DFT (r2SCAN) run on SrMg₃Ga₂ (space group C2/m), (201) slab finished: specific surface energy = 0.75 J m⁻²
DFT (r2SCAN) run on Ag2InGaS4 (space group I-42m) finished: theoretical density = 4.78 g/cm3, formation energy with respect to competing phases = 19 meV per atom, atomization energy per atom = 3.42 eV per atom
r²SCAN+rVV10 run on Sc₃GeSe₂ (space group C2/m), (131) slab finished: vacuum work function = 3.48 eV
DFT (r2SCAN) run on Li₂Sr₂Nb₃O₁₀ (space group I4/mmm), (100) slab finished: vacuum work function = 2.36 eV
DFT (r2SCAN) run on RbCu₄Se₃ (space group P4/mmm) finished: net magnetic moment μ = 0.00 μB/atom
hybrid DFT (HSE06) run on V15SbSi8O56 (space group R3) finished: calculated bandgap energy = 3.92 eV
the study of a defect (r²SCAN+rVV10, against HSE06's band edges) run on MgIn₂SnAs₄ (space group I-42m), substitutional Pb impurity at the Mg site finished: ΔEf of the defect at midgap under optimal growth conditions for its formation = 0.62 eV
r²SCAN+rVV10 run on Li₄MgSb₂ (space group R-3m) finished: ΔEf = -0.67 eV per atom
r²SCAN+rVV10 run on Sr2Cu2In (space group R-3m) finished: theoretical density = 4.58 g/cm3, formation energy with respect to competing phases = 105 meV per atom, atomization energy per atom = 3.12 eV per atom, D(EF) = 0.58 per eV per atom
HSE06+D3 run on AgGaTe₂ (space group I-42d) finished: calculated Eg^dir = 1.39 eV, calculated Eg^SOC = 1.17 eV, theoretical density = 6.15 g/cm3, formation energy with respect to competing phases = -19 meV per atom [experimental value: band gap 1.32 eV, band gap 1.32 eV (chalcopyrite, 298 K, direct), density 6.05 g/cm³ (chalcopyrite, X-ray)]
DFT (r2SCAN) run on Pd₆Au₃Te (space group P2₁/m) finished: shear modulus G = 35 GPa, elastic modulus (E) = 99 GPa
r²SCAN+rVV10 run on VSCl (space group C2/m), (401) surface finished: specific surface energy = 0.25 J m⁻²